Simulation summary

Calculations on BaCuB2O5 (#5) with RPBE yield an εs of 11. Measurements on it find a static permittivity of 7.3 (ceramic, microwave frequency).
With B3LYP, we obtain for γ'-MoC (P63/mmc) a shear modulus of a randomly oriented polycrystal of 110 GPa, a polycrystalline elastic modulus E of 298 GPa, an isotropic Poisson's ratio of 0.355, an elastic constant C11 of 550 GPa, an elastic constant C12 of 158 GPa and an elastic constant C13 of 296 GPa. Measurements on MoC (hexagonal) find a Poisson's ratio of 0.204.
With PBE+D3, we obtain for SrBi2Nb2O9 (Cmc21) (remark: without LO-TO splitting) a highest optical phonon frequency at Γ of 861 cm^-1.
With PBEsol, we obtain for tolbachite (CuCl2) an a-axis lattice constant of 6.937 Å, a lattice constant b of 3.257 Å, a lattice constant c of 7.004 Å and a unit cell parameter beta of 122.17 degrees. In the lab, CuCl2 (C2/m) shows a = 6.904, b = 3.3, c = 6.824 Å (298 K, powder X-ray diffraction, on the paper's own axes).
Calculations on alpha-Rh2O3 with vdW-DF2 yield a V/N of 12 Å³ per atom.
Calculations on beta-BeI2 with PET-MAD (a learned potential that was trained on r²SCAN), at its own relaxed structure and not DFT's yield an enthalpy of formation of -0.7 eV atom⁻¹. As measured, BeI2 (phase not stated) has a formation enthalpy of -192.5 kJ/mol (298.15 K).
With vdW-DF-cx, we obtain for zircon-type TbPO4 an a-axis lattice constant of 6.919 Å and a lattice constant c of 6.047 Å. In the lab, it shows a = 6.941, c = 6.07 Å (diffraction).
With vdW-DF-cx, we obtain for marcasite FeTe2 an enthalpy of formation of -0.2 eV atom⁻¹. When FeTe2 (Pnnm) is measured, the formation enthalpy is -17.3 kcal/mol (ε, 298 K).
Calculations on argyrodite-type Ag7AsS6 with PBE yield a calculated energy gap of 0.5 eV.
With vdW-DF3-opt2, we obtain for helvite (Be3Mn4Si3O12S) a calculated smallest direct gap of 2.47 eV.
Calculations on KSi2P3 (#15) with LAK yield an a-axis lattice constant of 10.233 Å, a lattice constant b of 10.232 Å, a lattice constant c of 21.057 Å and a unit cell parameter beta of 96.99 degrees.
With r²SCANh, we obtain for wurtzite CuH a calculated energy gap of 1.4 eV.
With revTPSS, we obtain for δ-AlO(OH) (#31) an a-axis lattice constant of 2.845 Å, a lattice constant b of 4.269 Å and a lattice constant c of 4.740 Å. Measurements on it find a = 2.832, b = 4.224, c = 4.713 Å (diffraction, on the paper's own axes).
With optB88-vdW, we obtain for delta-MoN (#186) a shear modulus of a randomly oriented polycrystal of 205 GPa, a polycrystalline elastic modulus E of 512 GPa, an isotropic Poisson's ratio of 0.246, an elastic constant C11 of 531 GPa, an elastic constant C12 of 197 GPa and an elastic constant C13 of 221 GPa. When MoN (P63mc) is measured, the shear modulus is 190 GPa (ultrasonic sound velocities).
With r²SCAN+D4, we obtain for Nd2Zr2O7 (Fd-3m) a V/N of 14 Å³ per atom. Experiment gives Nd2Zr2O7 (Fd-3m) a volume of 13.86 Å³/atom (diffraction).
With PBE, we obtain for CsCl-type LaAg an enthalpy of formation of -0.3 eV atom⁻¹.